Formula, Symmetry, System, lab value, Method, Remark, Result
GaAl3, P21/m, -, -, GGA-PBEsol, -, density of states within about 0.2 eV of the Fermi energy 0.394 states/eV per atom
beta-H2NiO2, -, "2D sheet, 4 layers", -, DFT-LDA, -, conduction band minimum below the vacuum level 1.38 eV
BiSeTeTl, R3m, "neutral Te-on-Se antisite, 28-atom cell, from the pure elements", -, DFT-LDA, -, formation energy E_f 0.38 eV
Co3Ir, P-6m2, "neutral missing Co atom (next to 12 Co), 36-atom cell, Co-rich", -, r²SCAN, doubtful: it includes the strain energy of another functional's geometry, formation energy E_f 1.83 eV
Au3Pd, C2/m, -, -, GGA-PBE, -, density of states within about 0.2 eV of the Fermi energy 0.351 states/eV per atom
CoHfNiSi2, I-4m2, -, -, GGA-PBEsol, -, E_form -0.81 eV/atom
polar orthorhombic HfO2, Pca21, "Zr substituting for Hf, 1 in 8", undoped HfO2 (amorphous): band gap 5.7 eV (electron energy loss spectroscopy), HSE06@PBE, -, calculated widest gap in the density of states around EF 6.175 eV; calculated occupied-unoccupied gap 6.175 eV
YBiTe3, R3m, "sheet, 2 layers", -, PBE+D3(BJ), -, average distance from each atom to its closest neighbor 3.040 Å; geometric thickness (center to center of the outermost atoms) 17.71 Å; average interlayer spacing 10.34 Å
tetragonal FeTe, P4/nmm, -, -, PET-OMat-S (machine-learned potential), doubtful: it includes the strain energy of another functional's geometry, E_form -0.05 eV/atom
AlGa4Sb5, R3m, "(11-20)-oriented surface, 8.8 Å film", -, GGA-PBEsol, doubtful: it includes the strain energy of another functional's geometry, surface formation energy 0.53 J m-2
2H-NbS2, P63/mmc, "neutral N in an interstitial position, 24-atom cell", -, rev-vdW-DF2, doubtful, density of states within about 0.4 eV of the Fermi energy 0.477 states/eV per atom
Cu2O, Pn-3m, "(111) surface, 9.7 Å film", "ionisation energy 5.54 eV (cuprite, simple cubic, (111) face, 300 K, photoemission with 6 eV laser light)", DFT-LDA, -, valence band maximum below the vacuum level 5.20 eV
CdCr2Se4, I41/amd, "As substituting for Se, 1 in 16", -, GGA-PBEsol, -, "unit cell dimension a 7.545 Å; c 10.68 Å; doped-site bond distance d_avg, averaged over the 4 nearest neighbours 2.493 Å; relative variation of the volume per atom -0.406 %"
HfN3NbZr, C2, -, -, r²SCAN, -, density of states within about 0.4 eV of the Fermi energy 0.325 states/eV per atom
C15 ZrMo2, Fd-3m, -, -, vdW-DF-cx, -, density of states within about 0.4 eV of the Fermi energy 0.646 states/eV per atom
CaCl2, -, "(111) slab, about 8 Å thick, with Br for the outermost Cl", -, HSE06@PBE, -, valence band maximum below the vacuum level 8.28 eV
HfS2, -, 2D sheet, -, GGA-PBEsol, -, valence band maximum below the vacuum level 6.90 eV
AgCl2Na, P4/mmm, "S substituting for Cl (next to 4 Ag and 2 Na), 1 in 16", -, GGA-PBEsol, -, "unit cell dimension a 3.905 Å; c 5.505 Å; doped-site bond distance d_avg, averaged over the 6 nearest neighbours 2.574 Å; relative variation of the volume per atom 1.023 %"
STaTe, I-4m2, "neutral missing S atom, 24-atom cell", -, GGA-PBE, doubtful, density of states within about 0.4 eV of the Fermi energy 0.655 states/eV per atom
CdMgSSe, P3m1, "(11-20)-oriented surface, 8.3 Å film", -, PBE0@PBE, -, calculated Eg 3.74 eV
CoFe, Cmmm, "(010)-oriented surface, 16.0 Å film", -, RPBE, -, workfunction 4.53 eV
MgZnO2, R-3m, -, -, rigid-ion Morse (force field), -, V/N 9.3 Å³ per atom
HfN6Nb2TiZr2, Amm2, -, -, PET-MAD-S 1.6 (machine-learned potential), doubtful: the cell and its end members may not have kept one structure, ΔH_mix relative to HfZrNbN3 (I4mm) and TiZrNbN3 (I4mm) 5.874 meV per atom
tetragonal LLTO (LaLiO6Ti2), -, -, -, r²SCAN, -, V/N 11.6 Å³ per atom
MoSSe, C2/m, "2D sheet, 2 layers", -, rev-vdW-DF2, -, valence band maximum below the vacuum level 5.41 eV
lonsdaleite Si, -, -, "Si (Fd-3m): smallest direct gap 3.35 eV (298 K, unstrained, E0' transition at zone centre)", GGA-PBEsol, -, calculated minimum direct band gap 0.988 eV
O4SiTi, Cmmm, "(100)-oriented surface, 12.6 Å film", -, r²SCAN+rVV10, -, conduction band minimum below the vacuum level 6.25 eV
CrCuS2, R3m, "(11-20)-oriented surface, 6.9 Å film", -, PBEsol+U, -, largest atomic spin magnetic moment 3.262 μB
TiPt, -, "(100) film, about 9 Å thick, with Au for the outermost Pt", -, GGA-PBEsol, -, workfunction 4.67 eV
rock salt OZn, Fm-3m, "(001)-oriented surface, 8.5 Å film", OZn (P63mc): ionisation energy 7.4 eV, GGA-PBEsol, -, valence band maximum below the vacuum level 5.19 eV
Hf2ZrS6, C2/m, -, -, PET-OMat-S+D3(BJ) (machine-learned potential), -, lowest zone-centre optic mode frequency (negative when imaginary) 59.88 cm-1
HfO6PbSr2, P4/mmm, -, -, GGA-PBEsol, -, compression modulus 150 GPa